Simulation summary

magnesium chromium sulfide Mg6Cr2S9 (P-31m, no. 162) by r2SCAN (remark: the magnetic order is undecided) -> net spin moment 0.35 Bohr magnetons per atom
rhombohedral neodymium oxyfluoride by r2SCAN+rVV10 (remark: 4f moments left out) -> net spin moment 0.00 Bohr magnetons per atom
β-gallium oxide by HSE06+D3 -> ΔHf -2.02 eV per atom [measured: formation enthalpy -260.3 kcal/mol (β, 298 K)]
BeLi2Si4C8 (Imm2, no. 44) by HSE06 -> calculated band gap 2.89 eV
potassium neodymium titanium oxide KNdTi2O6 (Fm-3m, no. 225) by r2SCAN+rVV10 (remark: 4f moments left out) -> net spin moment 0.00 Bohr magnetons per atom
BeZr2SiTe (P-6m2, no. 187), spin-orbit: if heavy by the bands' velocities (r2SCAN, with PBEsol's spin-orbit correction) -> r2SCAN plasma energy including any spin-orbit correction 2.57 eV
WBSe3 (P3m1, no. 156) by r2SCAN+rVV10 -> rigidity modulus 37 GPa, elastic modulus 89 GPa
Sr2Cs2SbAsO6 (P3, no. 143) by r2SCAN -> average volume per atom 21.8 Å^3/atom
Mo2Si (I4/mcm) by r2SCAN -> rigidity modulus 129 GPa, elastic modulus 333 GPa
MgSc4B4ON2 (P-3m1, no. 164) by r2SCAN -> ΔHf -1.58 eV per atom
SnP2O6 (R-3), temperature: 300, grain: 20 by r2SCAN -> lattice thermal conductivity along the c axis at 300 K (BTE, r2SCAN) 14.89 W m-1 K-1
magnesium lead nitride Mg2PbN (P6_3/mmc, no. 194) by r2SCAN -> rms Fermi velocity 9.36 10⁵ m/s, a-axis plasma frequency 7.30 eV, b-axis plasma frequency 7.30 eV, plasma frequency for light polarized along c 2.08 eV
Ni6GeO8 (Cmmm, no. 65) by r2SCAN+U+rVV10 -> ΔHf -1.33 eV per atom
rhombohedral tungsten disulfide, temperature: 300 by r2SCAN+rVV10 -> highest principal lattice thermal conductivity (LTC) at 300 K from an r2SCAN phonon BTE calculation 197.41 W m-1 K-1, Tr(κL)/3 of the isotopically pure material at 300 K (BTE, r2SCAN functional) 179.80 W m-1 K-1, r2SCAN BTE 4ph share of heat-carrying phonon scattering at T = 300 K 5.1 %, Λ at κ_cum/κL = 0.5 (r2SCAN phonon BTE, 300 K) 337.5 nm, lattice thermal conductivity along the a axis at 300 K from the Boltzmann transport equation with r2SCAN 197.41 W m-1 K-1, κph(300 K) parallel to b from the Peierls–Boltzmann equation at the r²SCAN level 197.41 W m-1 K-1 [measured: WS2 (P63/mmc): thermal conductivity 124 W/(m K) (in the basal plane, 295 K)]
potassium bismuth telluride K3BiTe3 (P2_13, no. 198) by DD-r2SCANH with spin-orbit coupling -> calculated band gap 2.16 eV
Ag-Au-Cd compound Ag4Au3Cd4 (Immm, no. 71) by Meep, on r2SCAN -> extinction ratio of the wire-grid polariser at a wavelength of 248 nm 11.2 dB, TM transmittance of the wire-grid polarizer at 248 nm 35 %